formula	case	functional	remark	highest phonon wavenumber at q = 0 (without LO–TO splitting) [cm^-1]	lab value
cubic scandium(III) nitride	-1.5% biaxial strain parallel to (001)	PBE	without LO-TO splitting	337	ScN (Fm-3m): highest zone-centre phonon 340.7 cm⁻¹ (film, spectroscopic ellipsometry)